Computed values

formula; space group; system; experiment; functional; remark; result
Ge2Si; Imma; -; -; GFN1-xTB (tight binding); -; theoretical energy gap 0.17 eV
cubic perovskite lead(II) zirconate; -; -; PbZrO3 (Pbam): volume 14.25 Å³/atom (300 K, diffraction); DFT-PBE; -; cell volume per atom 14.7 Å^3/atom
IrRu3O8; Cmmm; -; -; MACE-MPA-0 (machine-learned potential); without LO-TO splitting; highest optical phonon frequency at Γ 605 cm^-1
InGaNAs; P3m1; -; -; DFT-PBEsol; without LO-TO splitting; highest optical phonon frequency at Γ 475 cm^-1
Ti3W2VN6; Amm2; -; -; DFT-PBE; -; average DOS within approximately ±0.4 eV of the Fermi level 0.425 states/eV per atom
PtPd3Ge2Si2; Pm; at 6 GPa; -; DFT-PBEsol; -; cell volume per atom 14.8 Å^3/atom
cubic BaTiO3; Pm-3m; -; band gap 3.41 eV (thermal gap from high-temperature equilibrium conductivity (above 600 C), conductivity minimum vs PO2); DFT-r2SCAN; -; theoretical energy gap 2.17 eV
In2Ga3B3N8; Pm; -; -; DFT-PBEsol; -; electron band mass 0.26 m_0
yttrium orthoniobate; P2_1; (100) in-plane biaxial strain of -2.4%; unstrained YNbO4 (C2/c): optical gap 4.3 eV (luminescence excitation spectrum); GW (G0W0@PBE); -; theoretical minimum direct band gap 3.839 eV
GeSi5N8; I-4; +0.8% biaxial strain in the (001) plane; -; PBE+D3; -; theoretical minimum direct band gap 3.671 eV
CsCu2Cl3; Cmcm; (001) in-plane biaxial strain of +4.5%; -; DFT-r2SCAN; -; "maximum distance from Cs to its first-shell neighbors 3.624 Å; strain perpendicular to the (001) plane -3.256 %"
CdHgZn2Se4; P3m1; P3m1 order with 20% unlike pairs; -; DFT-r2SCAN; -; theoretical energy gap 0.63 eV